Computed values

1. Y2VO5 (space group #15), W on the Y site (6-fold site), 1 out of 8: r2SCAN lattice constant a 15.05 Å, lattice constant b 6.731 Å, lattice constant c 10.14 Å, mean distance from the doped site to its 6 nearest neighbours 2.021 Å, change in volume per atom -2.874 %
2. In4Al3P5Sb2 (space group #8): r2SCAN lattice constant a 18.15 Å, lattice constant b 4.172 Å, lattice constant c 10.24 Å
3. InHBr (space group #12): PBEsol lattice constant a 17.65 Å, lattice constant b 4.372 Å, lattice constant c 4.634 Å
4. RbScSe2O6 (space group #186): HSE06 lattice constant a 5.609 Å, lattice constant c 12.69 Å; vs lab value: a = 5.593, c = 12.233 Å (298 K, diffraction)
5. MnFe3PtPd (space group #25): r2SCAN lattice constant a 2.720 Å, lattice constant b 3.837 Å, lattice constant c 7.900 Å, density 10.55 g/cm³, mean distance to the nearest neighbour 2.591 Å, shortest distance between two atoms 2.574 Å
6. ordered In0.25Al0.75P (space group #115), Sn on the Al site (site 1 of 2), 1 out of 12: r2SCAN lattice constant a 3.974 Å, lattice constant c 11.18 Å, mean distance from the doped site to its 4 nearest neighbours 2.568 Å, change in volume per atom 1.506 %
7. TaMoS4 (space group #160), Fe on the Ta site, 1 out of 4: r2SCAN+D3(BJ) lattice constant a 3.212 Å, lattice constant c 36.43 Å, mean distance from the doped site to its 6 nearest neighbours 2.330 Å, change in volume per atom -2.248 %
8. Ba2AuCu (space group #26), Zn on the Au site, 1 out of 8: r2SCAN lattice constant a 4.682 Å, lattice constant b 6.541 Å, lattice constant c 8.647 Å, mean distance from the doped site to its 2 nearest neighbours 2.560 Å, change in volume per atom 0.651 %
9. PdCuIn4 (space group #123): r2SCAN lattice constant a 4.507 Å, lattice constant c 6.297 Å, density 8.170 g/cm³, mean distance to the nearest neighbour 2.739 Å, mean distance from Cu to its 8 nearest neighbours 2.734 Å
10. MoCoSi (space group #216), Al on the Co site, 1 out of 8: PBEsol lattice constant a 5.522 Å, mean distance from the doped site to its 8 nearest neighbours 2.426 Å, change in volume per atom 1.688 %
11. InB4N4P (space group #160), As on the P site, x_As = 14.3%: r2SCAN lattice constant a 2.883 Å, lattice constant c 36.84 Å, mean distance from the doped site to its 4 nearest neighbours 1.953 Å, change in volume per atom 0.622 %
12. TiTaC2 (space group #166), Mo on the Ti site (site 2 of 3), x_Mo = 8.33%: r2SCAN lattice constant a 3.115 Å, lattice constant c 60.81 Å, mean distance from the doped site to its 6 nearest neighbours 2.189 Å, change in volume per atom -0.088 %
13. Ta7Ir6 (space group #166): r2SCAN lattice constant a 5.254 Å, lattice constant c 26.76 Å
14. lithium titanium pyrophosphate (space group #4): r2SCAN lattice constant a 4.912 Å, lattice constant b 8.208 Å, lattice constant c 7.003 Å
15. ordered MgSiP1.5As0.5 (space group #5), Te on the P site (site 2 of 2), 1 out of 12: r2SCAN lattice constant a 11.85 Å, lattice constant b 5.820 Å, lattice constant c 5.799 Å, mean distance from the doped site to its 4 nearest neighbours 2.722 Å, change in volume per atom 2.105 %
16. ordered Hf0.75Zr0.25Se1.25Te0.75 (space group #1), Nb on the Hf site (next to 4 Se and 2 Te), 1 out of 6: r2SCAN+D3(BJ) lattice constant a 3.796 Å, lattice constant b 6.607 Å, lattice constant c 13.54 Å, mean distance from the doped site to its 6 nearest neighbours 2.708 Å, change in volume per atom -1.760 %